DFT results

crystal  space group  case  theory  remark  magnetic moment [μB/atom]  measured
Hf2RuTiO8  Cmmm  -  GGA-PBEsol  -  0.2  -
CoS2  Pnnm  -  HSE  -  0.3  CoS2 (cubic pyrite, Pa-3): saturation moment per atom = 0.3167 μB (single crystal, 2 K, SQUID magnetometry)
V2Ba2Se2OF2  I4/mmm, tetragonal  -  LDA  not the ground state; doubtful: it relaxed to a cell whose proportions differ from the given one's by over 8%  0.0  -
CrHf2N3  Immm, orthorhombic  biaxially strained by -0.75% in the (001) plane  r²SCAN  -  0.4  -
NiO  R-3m, rhombohedral  uniaxial strain ε = -3% along [1-100]  PBEsol+U  -  0.0  -
CrTiNa2Te4  P2/m, monoclinic  -  HSE  -  0.5  -
Co2Ti2Dy  I4/mmm, tetragonal  uniaxial strain ε = +0.75% along [100]  GGA-PBEsol  -  1.0  -
Rh3V2Mg  P4/mmm, tetragonal  -  HSE  -  0.5  -
Co8Mo  I4/mmm, tetragonal  -  HSE  -  1.7  -
hexagonal SnFe3  -  [11-20], [0001] shear strain component = +3.6%  GGA-PBEsol  -  1.6  SnFe3 (P63/mmc): net moment = 1.7 μB/atom (at 2 K, by SQUID magnetometry, on a single crystal)
Ta3MnRh4  I4/mmm  -  HSE12s  -  0.6  -
SrMoF6  P312  -0.8% biaxial strain in the (11-20) plane  AM05  -  0.2  -
Ru2MnSb  Fm-3m, cubic  -  optB86b-vdW+SOC  -  1.0  -
FeMoCr2  Fm-3m, cubic  -  r²SCAN  not the ground state; doubtful  0.4  -
RuTiSr2O6  I4/m, tetragonal  external pressure of 20 GPa  GGA-PBEsol  -  0.2  -
CrMn2Pd  Fm-3m  -  GGA-PBEsol  doubtful  1.2  -
ZnNiIrMo  I-4m2, tetragonal  cell parameters taken from TaIrNiZn  LDA  -  0.0  -
AgNi7  Fm-3m, cubic  cell parameters taken from Pd7Ag  r²SCAN  -  0.7  -
Au2TiMgSi2  P-6m2, hexagonal  cell parameters taken from MgScAu2Si2  r²SCAN  -  0.1  -
FeBaSO  P21/m, monoclinic  -  PBEsol+SOC  -  0.0  -
Cd3Ir2Fe  P4/mmm, tetragonal  -  MS2  not the ground state  0.5  -
LiEuSF  P4/nmm, tetragonal  -  HSE  -  1.8  -
VAlCl6  R-3, rhombohedral  -  r²SCAN  -  0.2  -
Fe5W3  P4/mmm, tetragonal  -  AM05+SOC  -  1.2  -